Task: estimate the vdW-DF3-opt2 result for iridium on the niobium site (Ir(Nb)) (7-fold site) in tetragonal Nb5Te4 (No. 87) (sublattice concentration 1/15).
Answer: energy of substitution 1.0 eV

Q: What does HSE give for a neutral manganese antisite on the selenium site (Mn(Se)) in trigonal MnNiSe2O8 (No. 164) (36 atoms per supercell) (remark: not the ground state; doubtful)?
A: The maximum spin magnetic moment on a single atom is 4.626 μ_B.

Task: estimate the mTASK result for cadmium on the aluminum site (Cd(Al)) (site 2 of 4) in trigonal ordered AlTe0.5Se0.5 (No. 156) (sublattice concentration 1/16) (remark: doubtful: the moment doesn't fit the electron count, so bands are partly filled on this k-mesh).
Answer: total spin moment per cell 0.786 μ_B and maximum spin magnetic moment on a single atom 0.049 μ_B

Task: estimate the HSE result for indium on the strontium site (In(Sr)) (6-fold site) in tetragonal tristrontium silicate (No. 130) (sublattice concentration 1/12).
Answer: energy of substitution 4.6 eV

Q: What does WC give for triclinic Ti5O9 (No. 2)?
A: The density of states within about 0.4 eV of the Fermi energy is 0.547 states/eV per atom, the spin polarization near E_F is 19.81 % and the maximum spin magnetic moment on a single atom is 0.403 μ_B.

Q: What does HSE give for rhombohedral La2PoH4 (No. 166)?
A: The calculated largest eigenvalue gap in the neighborhood of the Fermi level is 2.141 eV and the calculated energy separation between the highest filled and lowest empty states is 2.141 eV.

Task: estimate the HSE result for Mo substituting for Cu in CuSiO3 (Pmma) (1 in 6) (remark: not the ground state).
Answer: calculated energy separation between the highest filled and lowest empty states 0.527 eV, total spin moment per cell 5 μ_B and maximum spin magnetic moment on a single atom 2.496 μ_B

Task: estimate the LDA result for a 2D slab of rhombohedral boron monoselenide (No. 166) (layer count 2).
Answer: electron affinity (EA) 3.2 eV

Q: What does GGA-PBEsol give for orthorhombic Ba5ZnCd5 (No. 38)?
A: The formation enthalpy is -0.2 eV per atom.

Q: What does r²SCAN give for trigonal MgY2S3 (No. 164) (remark: doubtful: it includes the strain energy of another functional's geometry)?
A: The formation enthalpy is -2.0 eV per atom.

Task: estimate the HSE result for a neutral selenium antisite on the sulfur site (Se(S)) in orthorhombic ordered CdS0.5Se0.5 (No. 59) (32 atoms per supercell).
Answer: calculated largest eigenvalue gap in the neighborhood of the Fermi level 0.570 eV and calculated energy separation between the highest filled and lowest empty states 0.570 eV

Q: What does r²SCAN+SOC give for tetragonal Ru2ZnAl3 (No. 123)?
A: The V/N is 14 Å³/atom.

Task: estimate the HSE06+D3(BJ) result for hydrogen on the oxygen site (H(O)) (site 3 of 3) in beta-selenium dioxide (sublattice concentration 1/16) (remark: doubtful: it includes the strain energy of another functional's geometry).
Answer: energy of substitution 2.3 eV

Task: estimate the r²SCAN result for the (010) face of monoclinic SrCu2In5 (No. 12) (7.8 Å thick film).
Answer: surface energy σ 0.8 J/m²

Q: What does r²SCAN give for the (110) surface of MoMnAs (F-43m) (9.9 Å film) (remark: doubtful)?
A: The mean nearest-neighbor separation is 2.409 Å, the slab thickness between the outermost nuclei is 8.192 Å and the smallest interatomic separation is 2.318 Å.

Task: estimate the TM result for a neutral Fe vacancy (site 4 of 4) in Fe15Si (Pm-3m) (32-atom cell, Fe-rich) (remark: doubtful: it includes the strain energy of another functional's geometry).
Answer: formation energy 2.5 eV

Q: What does TASK give for Ga substituting for Sc in wolframite-type ScNbO4 (P2/c) (1 in 4)?
A: The calculated largest eigenvalue gap in the neighborhood of the Fermi level is 4.491 eV and the calculated energy separation between the highest filled and lowest empty states is 4.491 eV.
Experiment gives undoped ScNbO4 (monoclinic wolframite-type, P2/c) a band gap of 4.8 eV (powder, UV-vis diffuse reflectance).

Task: estimate the WC result for orthorhombic MnZn2N3 (No. 36) (remark: not the ground state).
Answer: net magnetization 0.3 μB per atom

Q: What does OFR2 give for monoclinic Y2CoPdC (No. 12)?
A: The density of states within about 0.4 eV of the Fermi energy is 0.494 states/eV per atom.

Task: estimate the r²SCAN result for a neutral Mo-on-Al antisite (site 3 of 5) in MoRuCoAl9 (P1) (36-atom cell, from the pure elements) (remark: doubtful).
Answer: formation energy 0.5 eV

Task: estimate the r²SCAN+D3(BJ) result for the (010) face of monoclinic YHOSe (No. 11) (9.9 Å thick film).
Answer: electron affinity (EA) 2.2 eV

Q: What does SevenNet-0 (machine-learned potential) give for a neutral aluminum antisite on the nickel site (Al(Ni)) in cubic TiRuNiAl (No. 216) (supercell size: 32 atoms, reference: pure elements)?
A: The formation energy is 0.4 eV.

Task: estimate the r²SCAN result for tetragonal Ni2InSnBi2 (No. 132).
Answer: V/N 22 Å³/atom

Task: estimate the LDA result for the (110) face of tetragonal Mg2ScZn (No. 99) (13.3 Å thick film).
Answer: density of states within about 0.2 eV of the Fermi energy 0.838 states/eV per atom

Task: estimate the LDA result for rhombohedral SnSi3CGe3 (No. 160).
Answer: calculated E_gap 0.0 eV

Task: estimate the r²SCAN result for the (111) face of face-centered cubic nickel (6.0 Å thick film).
Answer: net magnetization 0.9 μB per atom

Task: estimate the r²SCAN result for the (11-20) face of rhombohedral MnNiF6 (No. 148) (12.4 Å thick film).
Answer: surface energy σ 1.2 J/m²

Task: estimate the MS1 result for a neutral Zn-on-Mg antisite (site 3 of 3) in Mg5ZnO6 (P4/mmm) (48-atom cell).
Answer: calculated largest eigenvalue gap in the neighborhood of the Fermi level 3.103 eV and calculated energy separation between the highest filled and lowest empty states 3.103 eV

Q: What does rMS-RPBEl give for the (110) face of NbO-type tungsten mononitride (3.9 Å thick film) (remark: doubtful: it includes the strain energy of another functional's geometry)?
A: The surface energy σ is 3.7 J/m².

Task: estimate the GGA-PBEsol result for the (10-11) face of hexagonal tungsten dinitride (No. 181) (11.9 Å thick film).
Answer: E_vac − E_VBM 5.0 eV

Q: What does r²SCAN give for the (001) face of filled β-Mn-type Mo3Pd2N (10.2 Å thick film)?
A: The density of states within about 0.2 eV of the Fermi energy is 0.601 states/eV per atom.

Q: What does GGA-PBEsol give for a neutral molybdenum-site vacancy (V(Mo)) in tetragonal RbLaMo2O8 (No. 126) (supercell size: 24 atoms, reference: pure elements)?
A: The formation energy is 11.4 eV.